Calculated properties

SiP2O7 (P63/m)
functional: r²SCAN+rVV10
atomic volume: 11.4 Å³ per atom
measured: SiP2O7 (P21/c): volume = 11.01 Å³/atom (diffraction)

Rb3Ga2As2 (R-3m)
functional: vdW-DF-cx
atomic volume: 37.9 Å³ per atom

Al4FeSm (P21/m)
functional: DFT-r2SCAN
atomic volume: 17.8 Å³ per atom

HgIn4P4S (R3m)
functional: DFT-HSE06
atomic volume: 25.8 Å³ per atom

AsFO6Ta2 (Imma)
functional: DFT-r2SCAN
atomic volume: 13.8 Å³ per atom

B3NaNiO7 (Cmme)
functional: r²SCAN+U
atomic volume: 8.3 Å³ per atom

GeHNb (P-6m2)
functional: DFT-r2SCAN
atomic volume: 12.3 Å³ per atom

CaO3Pb2 (Pnma)
functional: HSE06+D3
atomic volume: 18.2 Å³ per atom

GaO9Ta3 (Pmc21)
functional: DFT-r2SCAN
atomic volume: 12.1 Å³ per atom

CdGeO3 ilmenite (R-3)
functional: DFT-HSE06
atomic volume: 11.3 Å³ per atom
measured: CdGeO3 (C2/c): volume = 12.98 Å³/atom (diffraction)

Ga2Sb2Sr (P2/m)
functional: DFT-r2SCAN
atomic volume: 29.5 Å³ per atom

MgBeTe2 (I-42d)
functional: DFT-HSE06
atomic volume: 27.5 Å³ per atom

Ir2LaZn2 (P4/mmm)
functional: DFT-r2SCAN
atomic volume: 18.9 Å³ per atom

NaCl-type AsZr
functional: DFT-r2SCAN
atomic volume: 20.3 Å³ per atom
measured: AsZr (P63/mmc): volume = 20.16 Å³/atom (diffraction)

CuGaTeSe (Cc)
functional: r²SCANh
atomic volume: 24.4 Å³ per atom

Al5Ba5Pb (P-6m2)
functional: DFT-r2SCAN
atomic volume: 32.8 Å³ per atom

NSc3Zn3 (Fd-3m)
functional: DFT-r2SCAN
atomic volume: 15.4 Å³ per atom

AgBaP (P63/mmc)
functional: DFT-r2SCAN
atomic volume: 26.1 Å³ per atom
measured: volume = 25.76 Å³/atom (diffraction)

CuScSe3Sr (Cmcm)
functional: DFT-r2SCAN
atomic volume: 22.7 Å³ per atom

Ba3Ir2O9 (R-3c)
functional: DFT-r2SCAN
atomic volume: 14.6 Å³ per atom

Mg4ZnO5 (C2/m)
functional: DFT-r2SCAN
atomic volume: 9.4 Å³ per atom

Bi2SSe2 (R-3m)
functional: HSE06+D3
atomic volume: 26.3 Å³ per atom

BaBr3Cs (R3c)
functional: r²SCAN+rVV10
atomic volume: 45.5 Å³ per atom

FeMg3Sc4 (P4/mmm)
functional: DFT-r2SCAN
atomic volume: 21.7 Å³ per atom